- RuSi4P4 (space group #1), Te atom occupying a P lattice site (site 4 of 4), 1 in 24: optB88-vdW theoretical widest DOS gap near the Fermi level EF 1.254 eV, theoretical energy of the lowest unoccupied state relative to the highest occupied state 0.000 eV; vs experimental value: undoped RuSi4P4 (P1): band gap = 1.9 eV (powder, diffuse reflectance)
- RuSn2 (space group I4/mcm), Zn substituting for Sn, 1 in 16: r²SCAN+rVV10 electronic density of states near the Fermi level (within about 0.4 eV) 0.608 states/eV per atom
- Sc2FeSi2 (space group #12), Pb atom occupying a Si lattice site (3-fold site), 1 in 12: r²SCAN+SOC substitutional energy 2.62 eV
- In4PSb3 (space group R3m): r2SCAN electronic density of states near the Fermi level (within about 0.4 eV) 0.057 states/eV per atom
- Y5PdCu4(1 1 0) (space group #123), 9.7 Å film: HISS theoretical bandgap 0.00 eV
- La3Fe2Sn7 (space group #10), Ba atom occupying a La lattice site (next to 4 Fe and 10 Sn), 1 in 6: r2SCAN (remark: doubtful: it includes the strain energy of another functional's geometry) substitutional energy 0.53 eV
- alpha-molybdenum diboride (space group #191), Nb atom occupying a Mo lattice site, 5.56% Nb: r2SCAN cell length a 3.026 Å, lattice parameter c 3.328 Å, mean distance between the dopant and its 12 nearest neighbours 2.429 Å, relative change in volume per atom 0.467 %
- Cd4HgS3Se2 (space group Imm2), (100) surface, 8.4 Å film: LDA (remark: doubtful: it includes the strain energy of another functional's geometry) surface energy γ 0.51 J/m²
- CdSn3Te4 (space group P4/mmm): HSE06 electronic density of states near the Fermi level (within about 0.2 eV) 0.098 states/eV per atom
- V2In (space group #139): r2SCAN cell length a 3.185 Å, lattice parameter c 9.383 Å, ρ_calc 7.559 g/cm3, mean nearest-neighbor separation 2.627 Å, average distance from V to its 4 nearest neighbors 2.498 Å
- Sc2Ir5B4 (space group #69), neutral vacancy on the B sublattice, 33-atom cell, from the pure elements: r²SCAN+SOC (remark: doubtful: it includes the strain energy of another functional's geometry) energy of formation 1.04 eV
- Al2Te5 (space group C2/m), sheet, 3 layers: r²SCAN+D3(BJ) E_vac − E_VBM 5.00 eV
- K3ReH6 (space group #225), Rb atom occupying a K lattice site (6-fold site), 1 in 12: r2SCAN (remark: doubtful: the cells may differ in a second way, such as a distortion that only some of them made, so their differences needn't come from the stated change) substitutional energy 0.17 eV
- ZrNi2Si2 (space group #139), Y atom occupying a Zr lattice site, 1 in 5: PBEsol electronic density of states near the Fermi level (within about 0.4 eV) 0.606 states/eV per atom
- FePtPdNi (space group #119): PBEsol+DMFT largest screened d-shell local moment in the paramagnetic phase 2.846 Bohr magnetons, instantaneous d-shell moment (maximum over sites) 2.994 Bohr magnetons
- zinc-blende Si0.5Ge0.5, Au atom occupying a Si lattice site, 12.5% Au: HSE06 (remark: doubtful) total spin moment per cell 0.250 Bohr magnetons, highest spin magnetic moment among all atomic sites 0.034 Bohr magnetons
- TiCo2Ge (space group Fm-3m), (110) surface, 8.2 Å film: r2SCAN electronic density of states near the Fermi level (within about 0.2 eV) 0.498 states/eV per atom, spin polarization around the Fermi energy 11.37 %, highest spin magnetic moment among all atomic sites 1.163 Bohr magnetons
- Bi2Sb4Se4Te5 (space group #1), neutral vacancy on the Sb sublattice (site 2 of 4), 30-atom cell: r²SCAN+D3(BJ) mean radial displacement of the defect's first coordination shell (positive outward) -0.016 Å, largest atomic shift in the host crystal 0.212 Å
- Ta5WRu4(1 0 1) (space group #123), 9.4 Å film: BLYP electronic density of states near the Fermi level (within about 0.2 eV) 0.772 states/eV per atom
- HfNi2B2(1 0 0) (space group #139), 6.8 Å film: HSE06 electronic density of states near the Fermi level (within about 0.2 eV) 0.707 states/eV per atom
- ScZn2BiO6 (space group #146), Cu atom occupying a Zn lattice site (site 2 of 2), 1 in 8: vdW-DF-cx (remark: doubtful: it includes the strain energy of another functional's geometry) substitutional energy 2.61 eV
- U2RuC2 (space group I4/mmm), (001) surface, 18.5 Å film: PBEsol theoretical bandgap 0.00 eV
- ordered Sn0.4375Ge0.375Si0.1875 (space group #6), Pb atom occupying a Sn lattice site (site 1 of 7), 1 in 14: LDA (remark: doubtful: it includes the strain energy of another functional's geometry) substitutional energy 0.43 eV
- BaCuSbTe3 (space group #11): PBEsol mean atomic volume 31.5 Å³ per atom
- LiNbO2 (lithium niobite) (space group #194), Pd atom occupying a Nb lattice site, 1 in 8: HSE06 total spin moment per cell 1 Bohr magnetons, highest spin magnetic moment among all atomic sites 0.190 Bohr magnetons
- InGa3Te4 (space group P63mc), Al substituting for Ga (site 3 of 3), 1 in 18: r²SCAN+D3(BJ) cell length a 4.126 Å, lattice parameter c 34.46 Å, mean distance between the dopant and its 4 nearest neighbours 2.617 Å, relative change in volume per atom 0.079 %
- CsCo2S2(1 0 0) (space group #139), 5.6 Å film: TM electronic density of states near the Fermi level (within about 0.2 eV) 0.586 states/eV per atom, spin polarization around the Fermi energy 4.38 %, highest spin magnetic moment among all atomic sites 0.309 Bohr magnetons
- K2SnBr4(0 0 1) (space group #12), 15.7 Å film: HISS conduction band minimum below the vacuum level 2.57 eV
- Li2PbMnCl6 (space group #148): BEEF-vdW net magnetic moment μ 0.50 Bohr magnetons per atom
- Zr2ZnSi (space group #38): LDA (remark: doubtful: it includes the strain energy of another functional's geometry) ΔHf -0.66 eV per atom
- ScCu3Ga2 (space group #194): r2SCAN cell length a 4.133 Å, lattice parameter c 11.70 Å
- ZrGe5N8 (space group #82), neutral vacancy on the Ge sublattice (site 1 of 2), 28-atom cell: r²SCAN+D3(BJ) theoretical widest DOS gap near the Fermi level EF 0.439 eV, theoretical energy of the lowest unoccupied state relative to the highest occupied state 0.439 eV